DFT results

monoclinic Al3Cu (space group C2/m) was studied in r2SCAN, where its D(E) averaged from about 0.4 eV below to about 0.4 eV above EF equals 0.329 states/eV per atom.
cubic InN (space group F-43m) was studied in revTPSS, where its average volume per atom equals 15.9 Å3/atom. In the lab, InN (P63mc) shows a volume of 15.39 Å³/atom (diffraction).
Within PBEsol, P substituting for S in Sn2S3Te (space group R-3m) (1 in 12) is found to have a cell parameter a of 7.759 Å, a length of lattice vector c of 17.48 Å, an average distance from the impurity site to the 3 nearest atoms of 2.604 Å and a relative change in volume per atom of 0.928 %.
Neutral carbon on the silicon site in tetragonal Ge2SiC (space group P-4m2) (32-atom cell) was studied in WC, where its D(E) averaged from about 0.4 eV below to about 0.4 eV above EF equals 0.065 states/eV per atom.